Ba2PbTiO6 (No. 123) | GGA-PBEsol | enthalpy of formation -2.55 eV atom⁻¹
Pt2Ir2SiGe3 (No. 6) | GGA-PBE | enthalpy of formation -0.48 eV atom⁻¹
ordered Hg0.5Mg0.5Se (No. 186) | HSE06@PBE | calculated band-gap energy 1.05 eV
Sc2LuAlO6 (P-6m2) | r²SCAN | harmonic average of the effective mass of holes over crystal directions 1.230 m_e
TiPtSi (No. 62) | GGA-PBE (remark: without LO-TO splitting) | highest optical phonon frequency at Γ 433 cm^-1
Ba4SbNbS8 (C2/m) | SevenNet-l3i5 (machine-learned potential) (remark: without LO-TO splitting) | highest optical phonon frequency at Γ 334 cm^-1
ordered Al0.25In0.75N (No. 44) | PBE+D3(BJ) (remark: doubtful: the gap is so narrow that the bands may be crossed or inverted) | calculated band-gap energy 0.06 eV
wurtzite zinc sulfide (No. 186), input structure: wurtzite (B4) | vdW-DF-cx | volume per atom 19.5 Å³/atom; vs experimental value: volume = 19.81 Å³/atom (diffraction)
CuInSe2 (copper indium diselenide) (No. 115), uniaxial [001] strain of +3%, laterally clamped | HSE | calculated direct band gap 0.517 eV; vs experimental value: unstrained CuInSe2 (chalcopyrite, I-42d): band gap = 1.04 eV (300 K)
Ag5In3Sb4 (No. 25) | r²SCAN | average DOS within approximately ±0.4 eV of the Fermi level 0.353 states/eV per atom
GaB5N3P3 (P-6m2), at 2 GPa | rev-vdW-DF2 | volume per atom 12.5 Å³/atom
NaLi3H8N4 (No. 5) | HSE | calculated band-gap energy 4.17 eV
Tb6Mn23P (No. 225) | GGA-PBE | enthalpy of formation 0.00 eV atom⁻¹
Cd4Hg2SSe5 (No. 156), -1% [0001] uniaxial strain | r²SCAN | cell length a 4.340 Å | cell parameter along the c axis 20.96 Å | mass per unit volume 6.205 g/cm³ | ⟨d_NN⟩ 2.632 Å | smallest first-neighbour distance of mercury 2.610 Å | longest Hg–X distance (X = first-shell neighbor) 2.683 Å
Ca2BiTaO6 (No. 123) | GGA-PBE | volume per atom 15.2 Å³/atom
Ti2PN (No. 123), at 6 GPa | GGA-PBE | cell length a 3.259 Å | cell parameter along the c axis 4.628 Å | mass per unit volume 4.752 g/cm³ | ⟨d_NN⟩ 2.305 Å | smallest first-neighbour distance of titanium 2.305 Å | longest Ti–X distance (X = first-shell neighbor) 2.314 Å
ThSbS (No. 129) | GGA-PBEsol (remark: without LO-TO splitting) | highest optical phonon frequency at Γ 250 cm^-1
CuSe (P42/mmc) | GGA-PBEsol | enthalpy of formation -0.06 eV atom⁻¹; vs experimental value: CuSe (α, P63/mmc): formation enthalpy = -39.5 kJ/mol (298.15 K, direct synthesis calorimetry)
2H-copper gallium oxide (No. 194), biaxially strained by +0.5% in the (11-20) plane | PET-OMAD-S (machine-learned potential) | strain energy per atom 0.655 meV per atom | direction-averaged in-plane stress σ_ip (positive for tension) 1.901 GPa
Ti2Pt2GeSi (Pmn21), +0.5% uniaxial strain along [010] | r²SCAN | strain energy per atom 0.181 meV per atom | uniaxial normal stress (compression negative) 0.926 GPa
Li5VO5 (No. 15) | r²SCAN | net spin moment 0.00 Bohr magnetons per atom
GaAlN2 (P3m1), -2.25% uniaxial strain along [11-20], other dimensions held | DFT-LDA | ε_s 8.9
ScAl3B2N6 (No. 156), at 16 GPa | SevenNet-l3i5 (machine-learned potential) | volume per atom 9.1 Å³/atom
BiSbSe3, 2D sheet | WC | lowest optical-branch frequency at the BZ center (negative for an imaginary mode) 47.48 cm^-1